Crystal & Space group & Case & Functional & Remark & Result & experimental value \\
\hline
Nb3Pt2 & I4/mmm & - & r²SCAN-L & - & density of states within about 0.2 eV of the Fermi level 0.740 states/eV per atom & - \\
B-Ta2O5 & C2/c & - & HSE06 & - & theoretical smallest direct gap 4.928 eV & Ta2O5 (Amm2): band gap = 4.0 eV (powder, diffuse reflectance) \\
IrBiTe & No. 29 & - & PBEsol & - & volume 23.1 Å³/atom & - \\
Ga4AlBN6 & R3 & at 8 GPa & r²SCAN+D4 & - & volume 9.7 Å³/atom & - \\
BaSr2In & No. 139 & - & HSE06 & - & theoretical band gap 0.00 eV & - \\
La2CuGeAl6 & No. 99 & - & LAK & - & volume 20.6 Å³/atom & - \\
Ru4RhAl5 & No. 123 & - & r²SCAN+rVV10 & - & formation energy -0.81 eV/atom & - \\
H (hydrogen) & No. 194 & pressure: 1 GPa & rVV10 & without LO-TO splitting & highest zone-center phonon frequency 4362 cm-1 & - \\